Computed values

Q: What does r2SCAN0+SOC give for yttrium disilicate in Fd-3m?
A: The cell volume per atom is 10 Å3/atom.
In the lab, Y2Si2O7 (C2/m) shows a volume of 12.92 Å³/atom (280 K, diffraction).